## wurtzite SZn
HSE03 results
computed minimum direct energy gap: 3.313 eV
measured: band gap = 3.87 eV

## SSeSn in P3m1, biaxially strained by +2.4% in the (0001) plane
PBE0@PBE results
computed minimum direct energy gap: 2.021 eV

## Ag₃Cu₃N₂ in P4̄m2
GGA-PBE results
ΔHf: 0.53 eV/atom

## NbS₂Se₂Sn in Cm
r2SCAN+D3(BJ) results
volume: 23.4 Å³/atom

## Al₂LaO₆Y in P4/mmm
GGA-PBE results
conduction-band effective mass: 0.52 m0

## GeSc₂SeTe₃ in R3m
PET-MAD-S 1.6 (machine-learned potential) results
remark: doubtful: it includes the strain energy of another functional's geometry
ΔHf: -0.50 eV/atom

## GeIn₂O₇Si in Cm
GGA-PBEsol results
lattice parameter along the a axis: 6.578 Å
cell parameter along the b axis: 8.745 Å
lattice parameter c: 4.841 Å
D_calc: 5.392 g/cm^3
average nearest-neighbour interatomic distance: 1.761 Å
angle between the a and c axes of the conventional cell: 102.0 degrees

## zinc-blende InP, uniaxial strain ∥ [110]: -1.5%
Vashishta (force field) results
strain energy per atom: 1.507 meV atom⁻¹
uniaxial normal stress (compression negative): -1.273 GPa

## Ag₃Cu₃SbSn in Pmm2, at a pressure of 8 GPa
GGA-PBEsol results
longest Ag bond length in the first coordination shell: 2.966 Å
volumetric strain: -6.103 %

## β′-MoO₃
GGA-PBEsol results
computed minimum direct energy gap: 1.345 eV
measured: MoO3 (orthorhombic alpha-MoO3, Pnma): smallest direct gap = 3.2 eV (nanostructure, diffuse reflectance spectroscopy)

## A15 Nb₃Pt, uniaxial strain ∥ [110]: +1%
GGA-PBE results
near-Fermi-level density of states (DOS, window half-width ≈ 0.2 eV): 1.219 states/eV per atom

## CdMnS₃Zn in Imm2
PET-OMat-S (machine-learned potential) results
remark: not the ground state
volume: 22.7 Å³/atom

## Ca2TiNbO6 in P4/mmm
WC results
near-Fermi-level density of states (DOS, window half-width ≈ 0.2 eV): 0.197 states/eV per atom

## ordered Mg₀.₂₅Zn₀.₇₅O in I4̄2m, biaxially strained by +1.5% in the (100) plane
HSE06@PBE results
computed minimum direct energy gap: 2.904 eV
measured: Mg0.25Zn0.75O (alloy, wurtzite, P63mc): band gap = 3.8 eV (film, 300 K, optical absorption)

## HfO₈Ti₂W in Cmmm
HSE results
magnetic moment per atom: 0.17 Bohr magnetons per atom

## ordered Cd₀.₅Zn₀.₅Se in P3m1, biaxially strained by -0.5% in the (0001) plane
PET-MAD-S 1.6 (machine-learned potential) results
lowest zone-center optical phonon frequency (negative if imaginary): 43.23 cm^-1

## GaN, sheet
GGA-PBE results
E_vac − E_CBM: 3.13 eV

## Ta2MoS5Se, sheet
WC results
remark: doubtful
ionisation energy: 5.91 eV

## HfN₆Ta₅ in P3̄1m
GGA-PBE results
volume: 11.1 Å³/atom

## Nb₄Ru₅Ti in P4/mmm, shear strain of +3.6% between the [001] and [100] directions
r²SCAN results
near-Fermi-level density of states (DOS, window half-width ≈ 0.2 eV): 0.940 states/eV per atom
strain energy per atom: 3.537 meV atom⁻¹
shear stress: 2.119 GPa

## ordered W₀.₅Mo₀.₅O₃ in Amm2, at a pressure of 4.5 GPa
HSE06@PBE results
computed minimum direct energy gap: 2.944 eV

## L12 Fe₃Ga, biaxially strained by +0.75% in the (001) plane
GGA-PBEsol results
computed band gap: 0.00 eV

## MgO₈P₂Si in Amm2
GGA-PBEsol results
volume: 10.3 Å³/atom

## TiVO4 in Cmmm, -2% uniaxial strain along [001]
GGA-PBEsol results
computed band gap: 0.00 eV